## chalcopyrite-type ZGP
HSE06 hybrid DFT results
theoretical VBM–CBM gap: 2.0 eV
measured: band gap = 2.0 eV (single crystal, absorption edge and electroreflectance)

## triclinic C₁₄H₄S₁₂ (#2)
HSE06+D3(BJ) results
theoretical E_g^dir: 2.034 eV

## tetragonal Sc₃CoAg₂ (#123)
r2SCAN meta-GGA results
remark: doubtful: it includes the strain energy of another functional's geometry
ΔH_f: -0.3 eV/atom

## trigonal Sn₆CO₂ (#162)
mBEEF results
volume: 20 Å^3/atom

## tetragonal B₄NPAs₂ (#115)
TASK results
electron effective mass m*: 0.30 m₀

## hexagonal Y₂CN₂O₂ (#194)
DFT (PBEsol) results
volume: 14 Å^3/atom

## B19 TiAu (#51), under 2.5 GPa
OFR2 results
theoretical VBM–CBM gap: 0.0 eV

## trigonal PbSi₅C₃Ge₃ (#156), constrained to the SnSi₅C₃Ge₃ lattice
GFN1-xTB (tight binding) results
electronic density of states near the Fermi level (within about 0.4 eV): 0.207 states/eV per atom

## trigonal Ti₃W₃C₄ (#156)
HSE06 hybrid DFT results
theoretical VBM–CBM gap: 0.0 eV

## V7Ir (I4/mmm)
DFT (PBEsol) results
B_0: 229 GPa

## tetragonal Sc₄CoAg₃ (#123), uniaxially strained by +3.6% along [001], zero transverse strain
AM05 results
electronic density of states near the Fermi level (within about 0.2 eV): 0.944 states/eV per atom
maximum local spin moment: 0.001 Bohr magnetons

## trigonal Ga₂NSb (#156), under +1.5% shear between [1-100] and [0001]
HSEsol results
theoretical VBM–CBM gap: 0.0 eV

## rhombohedral Ga₆AlAs₆Sb (#160), (11-20) in-plane biaxial strain of +3%, no out-of-plane cell relaxation
PET-OMat-S+D3(BJ) (machine-learned potential) results
strain energy: 19.38 meV atom⁻¹
mean in-plane normal stress in the tension-positive convention: 4.096 GPa

## orthorhombic InAl₄P₄N (#44)
B1WC results
theoretical E_g^dir: 1.872 eV

## MoCo5 (Cmmm)
optB86b-vdW results
electronic density of states near the Fermi level (within about 0.2 eV): 1.291 states/eV per atom
spin polarisation in the vicinity of the Fermi level: -30.70 %
maximum local spin moment: 1.282 Bohr magnetons

## cubic V₆SnPb (#200)
HISS results
remark: doubtful: the cells may be in different spin or electronic states, so their differences needn't come from the stated change
electronic density of states near the Fermi level (within about 0.2 eV): 0.589 states/eV per atom

## monoclinic Mg₂Pb₅S₅Se₂ (#8)
HSE06 hybrid DFT results
theoretical VBM–CBM gap: 1.1 eV

## monoclinic Ru₇Si₂O₁₂ (#15)
DFT (PBEsol) results
remark: doubtful: two programs disagree under PBEsol
electronic density of states near the Fermi level (within about 0.4 eV): 0.592 states/eV per atom

## monoclinic ZrSnSe₄ (#10)
r2SCAN+rVV10 results
electronic density of states near the Fermi level (within about 0.2 eV): 0.169 states/eV per atom

## cubic MoNi₇ (#225)
MACE-MPA-0 (machine-learned potential) results
ΔH_f: 0.0 eV/atom

## NaNbO3 (Pm-3m)
AFQMC results
volume: 12 Å^3/atom
measured: volume = 12.24 Å³/atom (diffraction)

## monoclinic TiNb₄N₅ (#12), under 6 GPa
r2SCAN meta-GGA results
electronic density of states near the Fermi level (within about 0.2 eV): 0.404 states/eV per atom

## triclinic C₂F₆Hg₂O₆S₂ (#2), under 1.5 GPa
mBJ results
remark: doubtful
directionally averaged hole effective mass (harmonic mean): 6.121 m₀

## Magnéli phase V₉O₁₇, biaxially strained by +1.5% in the (001) plane
r2SCAN meta-GGA results
spin polarisation in the vicinity of the Fermi level: 99.86 %
mean in-plane normal stress in the tension-positive convention: 5.526 GPa

## monoclinic Cs₂U₂O₇ (cesium diuranate) (#12)
HSE06 hybrid DFT results
theoretical E_g^dir: 3.540 eV

## triclinic Cu₂ZnGeS₄ (CZGS) (#1)
DFT (PBEsol) results
ΔH_f: -0.5 eV/atom

## monoclinic AlGaSSe₂ (#8), ordered, space group Cm, 71% unlike pairs
vdW-DF3-opt1 results
remark: doubtful: it includes the strain energy of another functional's geometry
relative energy E_rel (reference: Cc ordering): -0.067 meV atom⁻¹

## monoclinic ordered Zn₄Al₀.₅Ga₀.₅ (#12), biaxially strained by -1.5% in the (001) plane
r2SCAN+D4 results
volume: 14 Å^3/atom

## trigonal NaBaLaBr₆ (#143)
HSE06 hybrid DFT results
volume: 31 Å^3/atom

## triclinic C₃H₅NS₂ (#2), under 4.5 GPa
HSE06+D3 results
theoretical VBM–CBM gap: 3.5 eV

## trigonal Pb₃In₂Zn₂P₄ (#164), constrained to the Pb₃Ag₂Zn₂P₄ lattice
r2SCAN meta-GGA results
electronic density of states near the Fermi level (within about 0.4 eV): 0.216 states/eV per atom

## trigonal AgAuNiSn (#156), under 10 GPa
AM05 results
electronic density of states near the Fermi level (within about 0.2 eV): 0.378 states/eV per atom